DFT results

| formula | space group | case | theory | remark | result | experimental value |
|---|---|---|---|---|---|---|
| wurtzite zinc telluride | - | +1.5% strain applied along the [11-20] axis | r²SCAN | - | lattice constant a 4.311 Å; lattice constant c 7.079 Å; density 5.569 g/cm³; mean distance to the nearest neighbour 2.647 Å; shortest distance from Zn to its first shell of neighbours 2.647 Å; longest distance from Zn to its first shell of neighbours 2.658 Å | unstrained ZnTe (hexagonal high-temperature form, P63mc): a = 4.31, c = 7.09 Å (high-temperature form, above 430 C); unstrained ZnTe (zincblende, F-43m): density 5.65 g/cm³ (300 K) |
| As2Ga2InN | Imm2, no. 44 | - | r²SCAN | - | volume 19.9 Å³ per atom | - |
| ordered GaTe0.5Se0.5 | P-6m2, no. 187 | -2.4% strain applied along the [11-20] axis | HSE06+D3 | - | volume 27.5 Å³ per atom | - |
| FeLuO6Sr2 | Fm-3m, no. 225 | - | HSEsol | not the ground state | bulk modulus 170 GPa | - |
| α-PbO2-type germanium dioxide | - | - | r²SCAN | - | mean electronic relative permittivity 4.106; long-wavelength refractive index (mean over directions) 2.026 | GeO2 (P42/mnm): electronic permittivity 4.1 (in the basal plane); GeO2 (quartz, P3121): refractive index 1.735 |
| AlBP2 | R3m, no. 160 | at p = 4 GPa | GGA-PBEsol | - | volume 15.3 Å³ per atom | - |
| NbPd | P4/mmm, no. 123 | - | HSE | - | density of states within about 0.4 eV of the Fermi level 0.579 states/eV per atom | - |
| Cu2In2O3S | Cm, no. 8 | - | r²SCAN | doubtful: the cells may differ in a second way, such as a distortion that only some of them made, so their differences needn't come from the stated change | hole mass (harmonic mean over directions) 1.543 m_e; highest zone-centre vibration of the computed cell 596.8 cm⁻¹; energy of mixing from CuInO2 and CuInS2 in the R-3m structure 84.68 meV/atom | - |